formula, symmetry, system, experiment, functional, result
K2MgZnSTe2, Cm, on the lattice of K2ZnCdSTe2, -, SCAN, computed minimum direct band gap 2.448 eV
LiO, P42/mnm, -1.6% uniaxial strain along [100], "unstrained LiO (P63/mmc): optical gap 3.0 eV (powder, 295 K, UV/Vis diffuse reflectance)", DD-RSH-CAM, computed minimum direct band gap 9.407 eV
monoclinic SnZrCa2N4, "P2/m, monoclinic", at 6 GPa, -, HSE12s, computed minimum direct band gap 2.377 eV
Ag2HgBr2I2, P1, -0.75% biaxial strain in the (010) plane, -, revM11, computed minimum direct band gap 6.688 eV
Cd5SeTe4, I-4, -, "Cd5SeTe4 (alloy, F-43m): band gap 1.43 eV (photoluminescence)", PBEsol, computed minimum direct band gap 0.582 eV
orthorhombic ordered CdS0.4Te0.6, "Imm2, orthorhombic", -, -, HSE06, computed minimum direct band gap 1.196 eV
trigonal In2Mg2Se3Te2, "P-3m1, trigonal", -, -, B1WC, computed minimum direct band gap 2.040 eV
orthorhombic ZnSn3O4, "Amm2, orthorhombic", -, -, r2SCAN+D3(BJ), computed minimum direct band gap 2.328 eV
rocksaline MoMgN2, -, "+2% uniaxial strain along [0001], other dimensions held", -, r2SCAN, computed minimum direct band gap 1.860 eV
tetragonal ordered Mg0.5Cd0.25Hg0.25Te, "I-4, tetragonal", -, -, HSE06, computed minimum direct band gap 1.932 eV; harmonic mean of the directional hole effective masses 0.303 m₀; Hill shear modulus 14.16 GPa; Young's modulus E in the Hill approximation 37.82 GPa; elastic tensor component C11 49.65 GPa; elastic tensor component C12 32.40 GPa
orthorhombic ordered Hg0.25Zn0.75Se0.25Te0.75, "Amm2, orthorhombic", -, -, HSE06, computed minimum direct band gap 0.929 eV
rhombohedral BiYCd2O6, "R3, rhombohedral", -, -, M05-2X, computed minimum direct band gap 5.885 eV
orthorhombic magnesium orthogermanate (Mg2GeO4), "Imma, orthorhombic", -1% uniaxial strain along [001], "Mg2GeO4 (spinel, Fd-3m): optical gap 5.1 eV (film, spectroscopic ellipsometry)", HSE06, computed minimum direct band gap 4.974 eV; E(ε) − E(0) 0.610 meV atom⁻¹; uniaxial tensile stress (negative in compression) -1.904 GPa
wurtzite aluminium nitride, "P6_3mc, hexagonal", -, "band gap 6.05 eV (2H, direct)", optB88-vdW, computed minimum direct band gap 4.318 eV
trigonal ZnCd2SSe2, "P3m1, trigonal", -, -, PBEsol+D3(BJ), computed minimum direct band gap 0.891 eV
monoclinic ordered KTe0.5Se1.5, "Cc, monoclinic", -, -, HSE06, computed minimum direct band gap 2.680 eV
tetragonal Ga2InP3, "I-4m2, tetragonal", "+2.4% biaxial strain in the (001) plane, other dimensions held", -, DD-RSH-CAM, computed minimum direct band gap 1.625 eV
tetragonal Ga3LiAs2Te2, "P-4m2, tetragonal", -, -, HSE06, computed minimum direct band gap 1.388 eV
half-Heusler CdNaAs, -, -, -, HSE06, computed minimum direct band gap 0.246 eV
cubic SnRhZrLi, "F-43m, cubic", -, -, MVS, computed minimum direct band gap 1.952 eV
monoclinic TaTl2NaO4, "Cm, monoclinic", -, -, r2SCAN, computed minimum direct band gap 3.406 eV
tetragonal AgSr2LiO4, "P4/mmm, tetragonal", -, -, HSE03+SOC, computed minimum direct band gap 2.182 eV
orthorhombic TlRbGeCl5Br, "Imm2, orthorhombic", -, -, r2SCAN, computed minimum direct band gap 1.991 eV
tetragonal ordered AgBa0.5Sr0.5Sb, "P-4m2, tetragonal", -, -, HSE06, computed minimum direct band gap 1.161 eV; harmonic mean of the directional hole effective masses 0.358 m₀